First-principles data

formula	space group	case	method	theoretical bandgap [eV]	expt.
Ni3HgAl2	P4/mmm	on the lattice of Ni3ZnAl2	LAK	0.00	-
Na₂BaSrB₂O₆	C2/m	ordering with C2/m symmetry, 40% of pairs unlike	GGA-PBEsol	3.79	-
B2 ruthenium aluminide	Pm-3m	-	LAK	0.00	band gap = 0 eV (metallic, no gap)
HgZnO2	R-3m	-	HSE	2.37	-